DFT results

[r2SCAN] ordered Hf₀.₂₅Ti₀.₇₅V₂N (I4mm): enthalpy of formation = -1.01 eV per atom
[PBEsol+DMFT] MnFe₁₄Al (Cmmm), +0.5% uniaxial strain along [001]: maximum PM-phase persistent d-shell moment = 2.421 μ_B, largest equal-time local magnetic moment of any d shell = 2.914 μ_B
[HSE06] HgGa₂Te₂Se₂ (P1): calculated minimum direct band gap = 1.539 eV, direction-averaged hole mass mh (harmonic mean) = 0.280 m_0
[MACE-MPA-0 (machine-learned potential)] Ca₃Hf₂Se₇ (I4/mmm): enthalpy of formation = -1.44 eV per atom
[HSEsol] Ag4Au5Zn (P2/m): volume per atom = 16.6 A^3/atom
[AM05] Fe₂InS₂ (I4/mmm): volume per atom = 16.6 A^3/atom
[mBEEF] Al₃NbMo₄ (P4/mmm): density of states within about 0.2 eV of the Fermi energy = 0.618 states/eV per atom
[PBEsol] ReO3-type ScF₃, -2% uniaxial strain along [110] (remark: without LO-TO splitting): ω_max(Γ) = 471 cm⁻¹ [experiment: unstrained ScF3 (Pm-3m): highest zone-centre phonon = 520 cm⁻¹ (powder, infrared absorption band)]